Simulation summary

With r²SCAN+rVV10, we obtain for La7Ni4Sb3Te6 [P31m] a volume of 31.6 Å³/atom. Calculations on BeZnHg2Te4 [I-42m] with r²SCAN+rVV10 yield a volume of 29.6 Å³/atom. With r²SCAN+rVV10, we obtain for ZnCaC4 [P6/mmm] a volume of 14.0 Å³/atom. Calculations on MgCaAsN3 [Cc] with HSE06 yield a volume of 13.3 Å³/atom. Calculations on BiAlO3 [Pnma] with HSE06 yield a volume of 10.8 Å³/atom. Calculations on CuPtO2 [Pmmm] with r²SCAN yield a volume of 11.9 Å³/atom. With r²SCAN+rVV10, we obtain for TlGeAsO6 [P2/m] a volume of 11.0 Å³/atom. With r²SCAN, we obtain for Hf2RbB6 [Pbcm] a volume of 16.1 Å³/atom. With r²SCAN, we obtain for RbTiO3 [P-1] a volume of 15.8 Å³/atom. Calculations on KNbTeO6 [Ima2] with PBEsol yield a volume of 15.3 Å³/atom. Calculations on NaAcOTe [P4/nmm] with r²SCAN+rVV10 yield a volume of 25.3 Å³/atom. With r²SCAN, we obtain for Bi2O3 [P2_13] a volume of 19.1 Å³/atom. As measured, Bi2O3 (P-421c) has a volume of 16.88 Å³/atom (diffraction).